Computed values

Q: What does DFT-PBEsol give for rhombohedral BaCaO6Ti2 (R3m)?
A: The a-axis length is 5.545 Å, the unit-cell parameter c is 13.73 Å, the ρ is 5.030 g cm⁻³ and the mean NN distance is 2.016 Å.

Task: estimate the DFT-PBE result for Sc2PBr2Cl (Pmmm) (-1% biaxial strain in the (010) plane).
Answer: a-axis length 5.128 Å, cell parameter along the b axis 5.379 Å, unit-cell parameter c 5.322 Å, ρ 3.576 g cm⁻³, mean NN distance 2.596 Å and smallest first-neighbour distance of chlorine 2.564 Å

Task: estimate the DFT-PBEsol result for an ultrathin sheet of Sb2Te3 (antimony tritelluride).
Answer: a-axis length 4.236 Å, mean NN distance 3.013 Å, thickness d from the bottommost to the topmost atom 7.344 Å, smallest first-neighbour distance of antimony 2.981 Å and longest Sb bond length in the first coordination shell 3.139 Å

Q: What does DFT-PBE give for NiAs-type manganese monoantimonide (spin-unpolarized)?
A: The a-axis length is 4.110 Å, the unit-cell parameter c is 4.815 Å, the ρ is 8.331 g cm⁻³ and the mean NN distance is 2.534 Å.
Measurements on MnSb (NiAs type, P63/mmc) find a = 4.14, c = 5.789 Å (298 K). Measurements on MnSb (hexagonal, P63/mmc) find a density of 6.9 g/cm³ (298 K).

Q: What does DFT-PBEsol give for monoclinic Sb2SeSn2Te4 (Cm)?
A: The a-axis length is 13.52 Å, the cell parameter along the b axis is 6.113 Å, the unit-cell parameter c is 9.589 Å, the ρ is 6.285 g cm⁻³, the mean NN distance is 2.916 Å and the β (conventional cell) is 134.5 °.

Task: estimate the DFT (r2SCAN) result for tetragonal MoNb2Ru9 (P4/mmm) (P = 2 GPa).
Answer: a-axis length 3.848 Å, unit-cell parameter c 11.58 Å, ρ 11.54 g cm⁻³, mean NN distance 2.702 Å, smallest first-neighbour distance of ruthenium 2.687 Å and longest Ru bond length in the first coordination shell 2.774 Å

Q: What does DFT-PBEsol give for trigonal C4GeSi5 (P3m1) (P = 4 GPa)?
A: The a-axis length is 3.020 Å, the unit-cell parameter c is 15.04 Å, the ρ is 3.648 g cm⁻³, the mean NN distance is 1.922 Å, the smallest first-neighbour distance of carbon is 1.855 Å and the longest C bond length in the first coordination shell is 1.889 Å.

Task: estimate the DFT-PBE result for monoclinic gallium sesquisulfide.
Answer: a-axis length 11.44 Å, cell parameter along the b axis 6.550 Å, unit-cell parameter c 7.126 Å, ρ 3.424 g cm⁻³, mean NN distance 2.271 Å and β (conventional cell) 121.1 °
In the lab, Ga2S3 (Cc) shows a = 11.127, b = 6.412, c = 7.038 Å (monoclinic alpha'-Ga2S3, 300 K, powder XRD, on the paper's own axes) and a density of 3.7 g/cm³.

Task: estimate the DFT-PBE result for hexagonal MoP (molybdenum monophosphide) (P-6m2).
Answer: a-axis length 3.242 Å, unit-cell parameter c 3.195 Å, ρ 7.248 g cm⁻³ and mean NN distance 2.461 Å
In the lab, it shows a = 3.23, c = 3.2 Å (WC type) and a density of 7.34 g/cm³.

Task: estimate the DFT-PBEsol result for V4C3N (Pm-3m).
Answer: a-axis length 4.108 Å, ρ 6.081 g cm⁻³ and mean NN distance 2.054 Å

Q: What does rev-vdW-DF2 give for hexagonal ReSe4V (P-6m2) (P = 3 GPa)?
A: The a-axis length is 3.265 Å, the unit-cell parameter c is 12.05 Å, the ρ is 8.253 g cm⁻³, the mean NN distance is 2.494 Å, the smallest first-neighbour distance of vanadium is 2.460 Å and the longest V bond length in the first coordination shell is 2.460 Å.

Q: What does DFT-PBEsol give for YGa2AlN4 (Pm) (-1.6% uniaxial strain along [100])?
A: The a-axis length is 5.115 Å, the cell parameter along the b axis is 3.315 Å, the unit-cell parameter c is 5.890 Å, the ρ is 5.178 g cm⁻³, the mean NN distance is 1.938 Å and the smallest first-neighbour distance of nitrogen is 1.834 Å.

Task: estimate the DFT-PBEsol result for trigonal FeNiPt (P3m1).
Answer: a-axis length 2.642 Å, unit-cell parameter c 6.255 Å, ρ 13.60 g cm⁻³, mean NN distance 2.513 Å, smallest first-neighbour distance of nickel 2.449 Å and longest Ni bond length in the first coordination shell 2.661 Å

Q: What does DFT-PBE give for tetragonal HoIn4Mn4Sn2 (I-42m)?
A: The a-axis length is 6.769 Å and the unit-cell parameter c is 10.11 Å.

Task: estimate the DFT-PBEsol result for rhombohedral Li8O6Zr (R-3) (P = 9 GPa).
Answer: a-axis length 5.316 Å, unit-cell parameter c 15.06 Å, ρ 3.281 g cm⁻³ and mean NN distance 1.877 Å
As measured, Li8O6Zr (R-3) at ambient pressure has a density of 2.99 g/cm³.

Task: estimate the DFT-PBE result for TaNb4CN4 (P-6m2).
Answer: a-axis length 2.972 Å, unit-cell parameter c 14.37 Å, ρ 9.370 g cm⁻³ and mean NN distance 2.224 Å

Task: estimate the DFT-PBEsol result for B20 MnSi (P213) (-0.8% uniaxial strain along [111]).
Answer: a-axis length 4.465 Å, ρ 6.196 g cm⁻³, mean NN distance 2.257 Å, smallest first-neighbour distance of silicon 2.247 Å, longest Si bond length in the first coordination shell 2.773 Å and mean transverse strain ε_trans 0.174 %
In experiments on unstrained MnSi (B20 (FeSi type), P213), a = 4.548 Å. In experiments on unstrained MnSi (P213), the density is 5.9 g/cm³ (288 K).

Q: What does DFT-PBE give for tetragonal AgBaCuO5Y (P4mm) (+0.5% biaxial strain parallel to (001))?
A: The a-axis length is 3.995 Å, the unit-cell parameter c is 7.913 Å, the ρ is 6.281 g cm⁻³, the mean NN distance is 2.165 Å, the smallest first-neighbour distance of yttrium is 2.430 Å and the longest Y bond length in the first coordination shell is 2.435 Å.

Q: What does DFT-PBE give for orthorhombic Al5Co3Er2Ga4 (Cmcm)?
A: The a-axis length is 12.73 Å, the cell parameter along the b axis is 7.431 Å and the unit-cell parameter c is 9.228 Å.

Q: What does DFT (r2SCAN) give for HfNb2N3 (P4/mmm)?
A: The a-axis length is 3.139 Å, the unit-cell parameter c is 13.40 Å, the ρ is 10.22 g cm⁻³, the mean NN distance is 2.197 Å, the smallest first-neighbour distance of hafnium is 2.205 Å and the longest Hf bond length in the first coordination shell is 2.242 Å.

Q: What does DFT-PBEsol give for rutile VO2 (P42/mnm) (+0.8% biaxial strain in the (001) plane)?
A: The a-axis length is 4.576 Å, the unit-cell parameter c is 2.791 Å, the ρ is 4.713 g cm⁻³, the mean NN distance is 1.908 Å, the smallest first-neighbour distance of vanadium is 1.908 Å and the longest V bond length in the first coordination shell is 1.935 Å.
Experiment gives unstrained VO2 (C4 (rutile type), P42/mnm) a density of 4.65 g/cm³. Experiment gives unstrained VO2 (R, P42/mnm) a = 4.55, c = 2.86 Å.

Task: estimate the DFT-PBEsol result for tetragonal HfO8Zr3 (P-4m2) (uniaxially strained by -1% along [110]).
Answer: a-axis length 3.565 Å, unit-cell parameter c 10.35 Å, ρ 7.327 g cm⁻³, mean NN distance 2.068 Å, smallest first-neighbour distance of zirconium 2.071 Å and longest Zr bond length in the first coordination shell 2.071 Å

Task: estimate the DFT-PBEsol result for HfZr3C4 (P4/mmm) (-0.5% biaxial strain in the (001) plane).
Answer: a-axis length 3.275 Å, unit-cell parameter c 9.331 Å, ρ 8.300 g cm⁻³, mean NN distance 2.315 Å, smallest first-neighbour distance of carbon 2.314 Å and longest C bond length in the first coordination shell 2.351 Å

Task: estimate the DFT (r2SCAN) result for Sn3Si3N8 (Pm) (-1.2% biaxial strain in the (010) plane).
Answer: a-axis length 8.103 Å, cell parameter along the b axis 3.158 Å, unit-cell parameter c 8.121 Å, ρ 5.042 g cm⁻³, mean NN distance 1.805 Å and smallest first-neighbour distance of nitrogen 1.705 Å

Task: estimate the PBE+U result for tetragonal Fe8MnO16Zn3 (P-4m2).
Answer: a-axis length 6.054 Å and unit-cell parameter c 8.567 Å

Q: What does DFT (r2SCAN) give for CaSrSn2Se6 (Imm2)?
A: The a-axis length is 7.331 Å, the cell parameter along the b axis is 10.49 Å, the unit-cell parameter c is 7.276 Å, the ρ is 4.978 g cm⁻³, the mean NN distance is 2.770 Å and the d_min(Sn–any atom) is 2.691 Å.

Task: estimate the DFT-PBEsol result for orthorhombic Al3As2GaSb2 (Amm2).
Answer: a-axis length 4.187 Å, cell parameter along the b axis 8.368 Å, unit-cell parameter c 11.83 Å, ρ 4.358 g cm⁻³ and mean NN distance 2.530 Å

Q: What does PBE+D3(BJ) give for paraguanajuatite (bismuth triselenide) (+1.6% biaxial strain parallel to (0001))?
A: The a-axis length is 4.211 Å, the unit-cell parameter c is 27.91 Å, the ρ is 7.610 g cm⁻³, the mean NN distance is 2.919 Å, the smallest first-neighbour distance of selenium is 2.878 Å and the longest Se bond length in the first coordination shell is 3.082 Å.
In experiments on unstrained Bi2Se3 (C33, R-3m), a = 4.129, c = 28.6 Å. In experiments on unstrained Bi2Se3 (tetradymite, R-3m), the density is 7.51 g/cm³.

Q: What does DFT (r2SCAN) give for monoclinic Ge2SiSn (Pm) (-0.75% biaxial strain parallel to (100))?
A: The a-axis length is 7.178 Å, the cell parameter along the b axis is 4.091 Å, the unit-cell parameter c is 10.04 Å, the ρ is 4.937 g cm⁻³, the mean NN distance is 2.449 Å and the smallest first-neighbour distance of tin is 2.564 Å.

Task: estimate the DFT-PBEsol result for trigonal HfMo3N4 (P-3m1).
Answer: a-axis length 2.876 Å, unit-cell parameter c 11.40 Å, ρ 10.62 g cm⁻³, mean NN distance 2.176 Å, smallest first-neighbour distance of nitrogen 2.165 Å and longest N bond length in the first coordination shell 2.244 Å

Task: estimate the PBE+U result for orthorhombic Fe2GdO6Y (Pmc2_1).
Answer: a-axis length 7.730 Å, cell parameter along the b axis 5.357 Å and unit-cell parameter c 5.649 Å

Q: What does PBE+U give for trigonal AgCs2F6Fe (P-3m1)?
A: The a-axis length is 6.435 Å and the unit-cell parameter c is 15.84 Å.